DFT results

With DFT-LDA, we obtain for the (111) surface of L12 ScIn3 [Pm-3m] (5.1 Å film) (remark: doubtful) a density of states N(E) averaged over approximately EF ± 0.2 eV of 1.006 states/eV per atom. With PBE+D3(BJ), we obtain for In2Ga6Te3Se5 [P3m1] a cell parameter a of 3.958 Å and a lattice parameter c of 32.71 Å. Calculations on the (100) surface plane of ordered AlP0.8As0.2 [Imm2, No. 44] (film thickness 3.9 Å) with PBE+D3(BJ) yield a CBM depth below vacuum of 3.71 eV. With MACE-MPA-0+D3(BJ) (machine-learned potential), we obtain for the (010) surface plane of ordered Ta0.5Nb0.5P [Pc, No. 7] (film thickness 9.4 Å) a surface energy of 2.82 J/m^2. With MACE-MPA-0 (machine-learned potential), we obtain for neutral H in an interstitial position in B1 BiY (32-atom supercell, Y-rich conditions) a formation energy of 0.61 eV. Calculations on the (11-20) surface of In4GaP3As2 [R3m] (4.2 Å film) with MACE-MPA-0 (machine-learned potential) yield a surface energy of 0.43 J/m^2. Calculations on TaScO4 [Cmc2_1, No. 36] with r2SCAN meta-GGA (remark: doubtful) yield a conduction-band effective mass of 2.11 mₑ. With DFT (PBE), we obtain for NiAs-type CuSn [P6_3/mmc, No. 194] a volume per atom of 19.3 Å3/atom. Measurements on it find a volume of 19.33 Å³/atom (diffraction).